Computed values

tetragonal BeTiNi2 [P4/mmm] / PET-OMat-S (machine-learned potential) / ΔE_f -0.40 eV atom⁻¹
cobalt, thin film exposing the (111) face, with a thickness of about 10 Å / r²SCAN (remark: doubtful: a missing or small moment may come from starting with too little spin, or none) / density of electronic states g(E) within roughly 0.2 eV on either side of the Fermi level 2.244 states/eV per atom
MnP-type zirconium monotelluride (1 0 0) surface, 14.8 Å thick film / PBE / density of electronic states g(E) within roughly 0.2 eV on either side of the Fermi level 0.766 states/eV per atom
hexagonal Pt2Si3 [P6_3/mmc], neutral platinum-on-silicon antisite (6-fold site), 30-atom host supercell, Si-rich regime / r2SCAN+rVV10 (remark: doubtful: it includes the strain energy of another functional's geometry) / formation enthalpy 1.56 eV
tetragonal ordered Al0.5Ga0.5Sb [P-4m2] / PBE+D3 / polycrystalline shear modulus in the Voigt-Reuss-Hill approximation 31.06 GPa / E_Hill 77.83 GPa / enthalpy of mixing ΔH_mix from the F-43m end members GaSb and AlSb 3.701 meV/atom / VRH Poisson's ratio 0.253 / longitudinal wave speed c_L in a polycrystal 4.452 km/s / polycrystalline shear wave velocity 2.560 km/s
orthorhombic IrWO5 [Amm2], neutral oxygen vacancy (next to 2 Ir and 1 W), 28-atom simulation cell / PBEsol / density of electronic states g(E) within roughly 0.4 eV on either side of the Fermi level 0.304 states/eV per atom
monoclinic ordered Sc0.6Ga0.4N (1 0 0) surface [C2/m], 10.4 Å thick film / LDA / surface energy γ 1.88 J/m²
orthorhombic ordered Cd0.8Hg0.2Te [Imm2] / PBE / bulk elastic modulus 34 GPa
monoclinic InGa2Al2As5 (0 1 0) surface [Cm], 6.2 Å thick film / r²SCAN / EA 4.74 eV
monoclinic Ga3SeS2 [C2/m], 2D slab, 1L nanosheet / HSE06@PBE / ionisation energy 6.56 eV
trigonal ordered Sc0.5Al0.5N [P3m1], neutral scandium vacancy, 36-atom simulation cell / PBE / average outward displacement of the defect's nearest neighbors 0.037 angstrom / maximum atomic displacement in the host lattice 0.239 angstrom
HfTaNbC3 [I4mm], neutral Ta-on-Hf antisite, 30-atom cell / PBEsol / density of electronic states g(E) within roughly 0.4 eV on either side of the Fermi level 0.316 states/eV per atom
trigonal TaNbN2Br2 [P3m1] / SevenNet-l3i5 (machine-learned potential) (remark: doubtful: it includes the strain energy of another functional's geometry) / ΔE_f -0.54 eV atom⁻¹
rhombohedral GaAl4PSb4 [R3m] / PBEsol (remark: without LO-TO splitting) / ω_max(Γ) 414 cm^-1
SrLaGaO4 [I4mm], (100) surface, 3.8 Å film / LAK (remark: doubtful: it includes the strain energy of another functional's geometry) / surface energy γ 1.03 J/m²
tetragonal LaOCl [P4/nmm] / PBE (remark: doubtful: it includes the strain energy of another functional's geometry) / ΔE_f -3.27 eV atom⁻¹ [lab value: formation enthalpy = -1014 kJ/mol, or -3.502 eV/atom (powder, average of published experimental values)]
hcp Cu [P63/mmc], (0001) surface, 10.3 Å film / r²SCAN / surface energy γ 1.60 J/m² [lab value: Cu (Fm-3m): mean surface energy = 1.67 J/m² (near melting point)]
monoclinic Bi3SbTe6 [Cm], 2D slab, 2-layer / LDA / EA 4.72 eV
BiSbIBr5, 2D slab / PBE (remark: doubtful) / EA 4.34 eV
α-germanium monosulfide, 2D slab, 4-layer / rev-vdW-DF2 / EA 3.82 eV [lab value: GeS (Pnma): electron affinity = 4.11 eV (photoemission ionisation energy minus band gap)]
monoclinic bismuth antimonide (0 0 1) surface [P2/m], 12.8 Å thick film / PBEsol / calculated E_gap 0.00 eV
monoclinic SnPtSe4 [P2/m], antimony replacing selenium (next to 1 Pt and 2 Sn), sublattice concentration 1/16 / rev-vdW-DF2 / a 5.353 angstrom / unit-cell parameter b 3.871 angstrom / unit-cell edge length c 6.702 angstrom / average distance from the dopant site to its 3 nearest neighbors 2.862 angstrom / volumetric strain based on volume per atom -0.776 %
thenardite (Na2SO4) [Fddd], (010) surface, 9.5 Å film / LDA / average nearest-neighbor distance 1.720 angstrom / slab thickness between the outermost nuclei 9.189 angstrom / minimum distance between any two atoms 1.470 angstrom
TiNiSi2 [Pmn21], (100) surface, 5.7 Å film / PBEsol / density of electronic states g(E) within roughly 0.2 eV on either side of the Fermi level 0.717 states/eV per atom
B2 MgLa [Pm-3m], (110) surface, 8.4 Å film / r²SCAN / density of electronic states g(E) within roughly 0.2 eV on either side of the Fermi level 0.943 states/eV per atom
Cd2P3I [C2/c] / PET-OMAD-S (machine-learned potential) / ΔE_f -0.27 eV atom⁻¹
trigonal MoCrC2 (10-10) surface [P-3m1], 7.3 Å thick film / PBE (remark: doubtful) / density of electronic states g(E) within roughly 0.2 eV on either side of the Fermi level 0.532 states/eV per atom
hexagonal magnesium sulfide (10-10) surface [P6_3mc], 10.5 Å thick film / r²SCAN / calculated minimum vertical band gap 0.760 eV
InBP2 [P3m1], (11-20) surface, 7.3 Å film / PBE+D3(BJ) / EA 4.24 eV
cubic strontium disilicide (0 0 1) surface, 4.9 Å thick film / r²SCAN / work function 3.30 eV
HfTi3S8 [P-3m1] / PBE (remark: doubtful: it includes the strain energy of another functional's geometry) / ΔE_f -1.33 eV atom⁻¹
monoclinic In3GaTe2Se2 [Cm], 2D slab, 1L nanosheet / PBE+D3(BJ) / calculated E_gap 1.26 eV